We ran ensemble Monte Carlo (on r2SCAN's valleys corrected by HSE06) on BeGeAs2 (space group I-42d) and found that its drop in electron drift velocity from its peak to its value at twice the peak field is 8 %, its peak drift velocity v<sub>p</sub> of electrons is 0.78 10⁷ cm/s, its E-field to attain 90% of max. electron velocity is 23 kV/cm, its μ<sub>e</sub> along the field (Monte Carlo) is 640 cm²/(V s), its ensemble-averaged electron energy at a field strength of 100 kV/cm is 0.285 eV and its mean electron velocity over the first 50 nm of travel (E = 100 kV/cm) is 1.08 10⁷ cm/s.

Experimentally, GaP (F-43m) has a volume of 20.24 Å³/atom (diffraction). We ran DFT-r2SCAN on zinc-blende GaP (space group F-43m) and found that its average volume per atom is 20.3 Å3/atom.

We ran rev-vdW-DF2 on HfSb (space group Cmcm, orthorhombic) and found that its density ρ is 10.96 g/cm³, its signed distance to the hull of all other phases (positive above) is -95 meV atom⁻¹ and its N(E<sub>F</sub>) is 0.59 per eV per atom.

We ran DFT-r2SCAN on Ag<sub>2</sub>AsSe<sub>3</sub> (space group P-1, triclinic) and found that its maximum zone-center phonon frequency without the nonanalytic correction is 263 cm^-1.

When Ca<sub>2</sub>RuH<sub>6</sub> (space group Fm-3m, cubic) is calculated with DFT-r2SCAN, the average volume per atom is 10.3 Å3/atom.

We ran DFT-r2SCAN on YPtSn (space group Pnma, orthorhombic) and found that its bulk modulus K is 119 GPa.

When ZnBeSe<sub>2</sub> (space group I-42d, tetragonal) is calculated with AMSET without the carriers' screening of phonons (r2SCAN's bands fitted to HSE06's, with spin-orbit coupling), the AMSET electron drift mobility at T = 600 K is 60 cm²/(V s), the (S²σ)_max (n-type, T = 600 K, AMSET) is 14.9 μW/(cm K²), the n-type Seebeck coefficient S (10¹⁹ cm⁻³, 600 K, AMSET) is -300 μV/K, the maximum n-type thermoelectric figure of merit at 600 K for an assumed κ<sub>L</sub> is 0.44, the μ<sub>e</sub> (AMSET, 600 K, second-best axis) is 66 cm²/(V s) and the electron POP scattering rate at 600 K (undoped crystal) is 92.0 per ps.

In experiments on SrAl2O4 (P21), the band gap is 6.5 eV. We ran r2SCAN0 on α-strontium aluminate and found that its calculated band-gap energy is 7.12 eV.

We ran r2SCAN, harmonic on CaYZn4 (space group Immm) and found that its lowest zone-centre optical mode frequency calculated with r2SCAN (negative if imaginary) is -46 cm^-1, its r2SCAN maximum zone-center phonon frequency without the nonanalytic correction is 209 cm^-1, its minimum r2SCAN phonon frequency at cell-doubling zone-boundary points (negative if imaginary) is -35 cm^-1, its wavenumber of the largest imaginary mode at the r²SCAN level (written as negative, 0 if absent) is -46 cm^-1 and its max. phonon freq. (r2SCAN) is 219 cm^-1.

When HfNb<sub>2</sub>P (space group Cmcm, orthorhombic) is calculated with DFT-r2SCAN, the formation energy from the elements is -0.85 eV/atom.

When Zn<sub>4</sub>BeS<sub>5</sub> (space group I-4m2, tetragonal) is calculated with DFT-HSE06, the calculated smallest direct band-gap energy E<sub>g</sub>,dir is 3.76 eV.

When Cu<sub>2</sub>InAlSeS<sub>3</sub> (space group P1, triclinic) is calculated with DFT-r2SCAN, the formation energy from the elements is -0.77 eV/atom.